Simulation summary

[PET-MAD-S 1.6 (machine-learned potential)] tetragonal Li2SrAsP (I4mm): volume = 19.5 Å³ per atom
[MACE-MPA-0 (machine-learned potential)] cubic ZnSnBi2 (Fm-3m): formation energy = 0.16 eV per atom
[GGA-PBEsol] tetragonal Hf5Ni4Ge (P4/mmm): formation energy = -0.42 eV per atom
[DFT-LDA] monoclinic Bi3SbSe2Te4 (Pm) (remark: doubtful: the gap is so narrow that the bands may be crossed or inverted): calculated band gap = 0.12 eV
[MACE-MPA-0 (machine-learned potential)] triclinic Ag3Te6BrCl2 (P1), at 1.5 GPa (remark: doubtful): volume = 28.6 Å³ per atom
[PET-OMat-S (machine-learned potential)] tetragonal Zr2AgNiCu2In2 (P-4m2): shear modulus (Hill average) = 44.63 GPa, Young's modulus (Hill average) = 118.7 GPa, elastic constant C11 = 189.6 GPa, elastic constant C12 = 59.54 GPa, elastic constant C13 = 100.6 GPa, elastic constant C33 = 144.6 GPa
[r²SCAN+SOC] weberite-type La3NbO7 (Pnma), +1.2% biaxial strain in the (100) plane (remark: doubtful): hole mass (harmonic mean over directions) = 3.290 m_e
[SOGGA] In2Ge2S7 (Fd-3m), at 8 GPa: volume = 18.4 Å³ per atom
[PBEsol+DMFT] orthorhombic IrCo2Cu2Al (Imm2), at 12 GPa: calculated band gap = 0.00 eV
[rMS-RPBEl] δ-Al3Ni2, +1.5% shear strain between [1-100] and [0001]: calculated band gap = 0.00 eV
[HSE06+D3] monoclinic C3H9ClPb (P2_1/m), at 4 GPa: calculated smallest direct gap = 5.385 eV
[r²SCAN] hexagonal Ta5Ni (P6_3/mmc): reflectance at 589 nm = 59.78 %, refractive index at 589 nm = 3.311, extinction coefficient at 589 nm = 3.787, refractive index at 193 nm = 1.955, extinction coefficient at 193 nm = 2.737
[RPA@r²SCAN] tetragonal MgCoGe (P4/nmm) (remark: doubtful: it includes the strain energy of another functional's geometry): formation energy = -0.26 eV per atom
[MACE-MPA-0 (machine-learned potential)] UGeTe (I4/mmm): volume = 24.7 Å³ per atom; vs measured: volume = 24.73 Å³/atom (diffraction)
[WC] orthorhombic Lu4AsTe3 (Cmmm), at 1.5 GPa: density of states within about 0.2 eV of the Fermi level = 0.396 states/eV per atom
[SG4] orthorhombic Li2CdSiSe2Te2 (Fmm2): bulk modulus = 32 GPa
[DFT-LDA] C6HI2N3O6 (C2): calculated band gap = 1.88 eV
[HSE06+D3] monoclinic ordered Hf0.5Zr0.5Se1.75Te0.25 (Pm): volume = 26.5 Å³ per atom
[HSE03] orthorhombic Au4In (Imma), on the lattice of Pt4In: calculated band gap = 0.00 eV
[r²SCAN] tetragonal Na2ZnTiTe4 (I-4): hole mass (harmonic mean over directions) = 0.879 m_e
[r²SCAN+rVV10] IrI3 (P-31m): calculated band gap = 1.33 eV; vs measured: IrI3 (C2/m): band gap = 1.49 eV (powder, 295 K, diffuse reflectance)
[SG4] γ-TeO2 (P212121), -2% uniaxial strain along [001]: onset of strong absorption (10 per μm) = 3.272 eV, reflectance at 589 nm = 20.09 %, refractive index at 589 nm = 2.625, extinction coefficient at 589 nm = 0.000, refractive index at 193 nm = 2.022, extinction coefficient at 193 nm = 1.704; vs measured: unstrained TeO2 (phase not stated): refractive index = 2.26 (at 633 nm, circularly polarised light)
[r²SCAN] monoclinic PbSnSTe (P2/m): volume = 29.4 Å³ per atom
[r²SCAN] YLuCu4O8 (I-4): volume = 10.7 Å³ per atom